Calculations on rhombohedral ordered AlP0.8As0.2 [R3m] with DFT (PBE) yield a volume of 21.4 Å³ per atom.
With rev-vdW-DF2, we obtain for a two-dimensional crystal of trigonal PtSSe [P3m1] (number of layers: 1) (remark: doubtful) an electron affinity of 4.35 eV.
With hybrid DFT (HSE06), we obtain for a two-dimensional crystal of ordered MoSe1.75S0.25 (remark: doubtful) an electron affinity of 3.59 eV.
With DFT (r2SCAN), we obtain for the (001) orthorhombic Nb2MoSi6 surface [C222] (d_slab = 6.5 Å) a mean distance to the nearest neighbour of 2.554 Å, a distance between the film's outermost nuclei of 4.379 Å and a shortest distance between two atoms of 2.553 Å.
With DFT (PBE), we obtain for a (111) slab of diamond (carbon) (12.3 Å thick hydrogen-passivated film) (remark: doubtful) a calculated band gap of 3.82 eV. Experimentally, bulk C (diamond, Fd-3m) has a band gap of 5.47 eV.
With DFT (LDA), we obtain for the (001) surface of Ge [P43212] (8.9 Å film, hydrogen-capped) an electron affinity of 3.47 eV.
Calculations on an As substitutional on Se in a sheet of HfZr2Se6 (sublattice concentration 1/24) with r²SCAN+rVV10 yield a work function of 5.97 eV.
Calculations on the (11-20) rhombohedral ordered Ge0.5Sn0.5C surface [R3m] (d_slab = 3.4 Å) with DFT (PBE) yield a surface energy of 0.66 J/m².
With DFT (PBE), we obtain for rhombohedral Li2TaNbO6 [R3] a static dielectric constant of 23.5.
With DFT (PBE), we obtain for tetragonal ordered Si0.5Ge2.5C [P-42m] a density of states within about 0.4 eV of the Fermi level of 0.114 states/eV per atom, a shear modulus (Hill average) of 66.98 GPa, a Young's modulus (Hill average) of 163.4 GPa, an energy of mixing from Si3Ge5 and Ge5C3 in the P-43m structure of 111.1 meV/atom, a Poisson's ratio (Hill average) of 0.220 and a Vickers hardness (empirical estimate) of 10.11 GPa.
Calculations on the (100) tetragonal Th2Ga surface [I4/mcm] (d_slab = 11.2 Å) with DFT (r2SCAN) yield a work function of 2.80 eV.
Calculations on the (110) gamma''-iron mononitride surface (d_slab = 9.0 Å) with revPBE (remark: doubtful) yield a surface energy of 1.33 J/m².
With DFT (PBEsol), we obtain for TiSiN2O [Cc] a volume of 14.1 Å³ per atom.
With PET-MAD-S 1.6 (machine-learned potential), we obtain for a neutral Al monovacancy (site 1 of 3) in monoclinic InAl5 [C2/m] (36-atom host supercell, In-rich regime) a formation energy of 0.45 eV.
Calculations on hexagonal tungsten(IV) selenide [P6_3/mmc] (ε_biaxial = -1.2%, strain plane (0001)) with PBEsol0 yield a calculated widest gap near the Fermi level of 2.111 eV and a calculated gap between filled and empty levels of 2.111 eV. In experiments on WSe2 (P63/mmc), the band gap is 1.2 eV (n-type).
With MACE-MPA-0+D3(BJ) (machine-learned potential), we obtain for the (110) pyrite-type zinc diselenide surface (d_slab = 8.8 Å) a surface energy of 0.56 J/m².